Calculated properties

When fcc cobalt is calculated with GGA-PBE, the electronic density of states near the Fermi level (within about 0.2 eV) is 1.167 states/eV per atom, the mean Fermi velocity ⟨vF⟩ is 3.760 10⁵ m/s, the spin polarization P close to the Fermi level is -73.91 % and the largest single-site spin moment (m_max) is 1.772 μB. When Co (cubic close-packed (fcc), nanocrystalline, Fm-3m) is measured, the ordered moment is 1.8 μB (film, 21.6 nm, for Co, 300 K, SQUID magnetometry). When Ga2TeS (space group P4/mmm) is calculated with PET-OMAD-S (machine-learned potential), the atomic volume is 21.3 A^3/atom.